Computed values

compound, space group, system, lab value, functional, remark, result
antiperovskite SnSr3O, -, (211) slab, -, DFT (PBE), -, work function 2.33 eV
CuLuO2, "R-3m, No. 166", -, -, DFT (r2SCAN), -, volume 14.6 Å³ per atom
InNi6Sb, "P4/mmm, No. 123", -, -, DFT (r2SCAN), -, formation energy -0.08 eV per atom
Cs2SeBr6, Fm-3m, -, -, r²SCAN+rVV10, -, volume 33.8 Å³ per atom
Pt3Er5, "I4/mcm, No. 140", (411) slab, -, DFT (r2SCAN), -, surface energy 1.01 J/m²
Pt2PdCs2Se4, "Fmmm, No. 69", (001) slab, -, r²SCAN+rVV10, -, ionization potential 3.42 eV
RbNbB2O6, P-1, -, -, DFT (r2SCAN), -, computed band gap 3.16 eV
"MoTe2–MoSe2 alloy (10% MoSe2) doped with Nb to 10^20.2 cm⁻³, grown at 800 °C, anion share 0.6 and a hydrogen partial pressure of 10^−0.5 bar, with a post-growth anneal at 650 °C", -, -, -, HSE06 with charged-cell correction, -, acceptor level 0.112 eV
"AlGaN2 (3C polytype, 20 µm layer, dopant conc. 4E+15 cm⁻³)", -, -, -, DFT (PBEsol), -, energy above the binaries 16.0 meV per atom
"Al2O3: α-Al2O3 with 3 H added, in charge state +1, structure 6cdb95", -, -, -, our DFT code (PBEsol), -, energy from the start -1.04 eV
CaSbAsO6, "P312, No. 149", -, -, DFT (r2SCAN), -, volume 12.4 Å³ per atom
"Pt/Rh(111), 160 °C, 100 Pa", -, -, -, VASP (RPBE), counted from water less hydrogen, energy of adsorbed O 1.97 eV
C15 Os2Th, -, -, -, DFT (r2SCAN), -, computed band gap 0.00 eV
ZrSe2, "Fd-3m, No. 227", -, -, r²SCAN+rVV10, -, formation energy -1.56 eV per atom
KMo2As2, I4/mmm, "(001) surface, another cut", -, r²SCAN+rVV10, -, surface energy 0.94 J/m²
BaMg2Bi2, P-3m1, -, -, hybrid DFT (HSE06), -, computed band gap 1.07 eV
−0.4%-strained NC–Si–NH–Si(NH)(O)–F dimer structure, -, -, -, DFT (PBE), -, strain and crowding energy 1.18 eV per dimer; ionisation energy 5.86 eV
Li3P, Fm-3m, compare: structure, "Li3P (P63/mmc): volume 14.63 Å³/atom (167 K, diffraction)", DFT (PBE), -, volume in PBE 13.07 Å³ per atom; formation energy in PBE -0.688 eV per atom
CoAgS2, "R3m, No. 160", "(10-17) slab, spin-paired calculation", -, r²SCAN+rVV10, may be polar, surface energy 0.96 J/m²
"AlN: AlN with 1 Sc and 2 H added, and 1 Al removed, in charge state +2, structure cb8990", -, -, -, our DFT code (PBEsol), -, energy from the start -0.61 eV
RhSeF, "C2/m, No. 12", -, -, hybrid DFT (HSE06), -, computed band gap 1.97 eV
NbNaB2O6, "Cc, No. 9", -, -, hybrid DFT (HSE06), -, computed band gap 4.96 eV
ZnOsLa2, "Fm-3m, No. 225", (110) slab, -, r²SCAN+rVV10, -, surface energy 0.99 J/m²
Mg3Cu5As4, Pm, -, -, DFT (PBE), -, net magnetic moment 0.00 μB per atom
B-type Sm2O3, -, -, volume 14.97 Å³/atom (diffraction), DFT (r2SCAN), -, volume 15.0 Å³ per atom
UOTe, "P4/nmm, No. 129", -, -, DFT (r2SCAN), -, net magnetic moment 0.67 μB per atom
Ga6La3Sr, "Amm2, No. 38", -, -, DFT (r2SCAN), -, mean surface energy of the equilibrium shape 0.69 J/m²; flatness of the equilibrium shape 2.1; elongation of the equilibrium shape 1.05; formation energy of a 5 nm particle -0.549 eV per atom
SnLi2Se3, "Cc, No. 9", -, -, hybrid DFT (HSE06), -, computed band gap 2.20 eV
Pt10Li5Cs2, "Amm2, No. 38", -, -, DFT (r2SCAN), -, volume 19.3 Å³ per atom
In2Nb2C, "P-3m1, No. 164", -, -, DFT (r2SCAN), -, formation energy -0.31 eV per atom
LiPmF4, I41/a, -, -, DFT (r2SCAN), -, volume 12.8 Å³ per atom
Ac3La, "Pm-3m, No. 221", (100) slab, -, DFT (PBE), -, surface energy 0.64 J/m²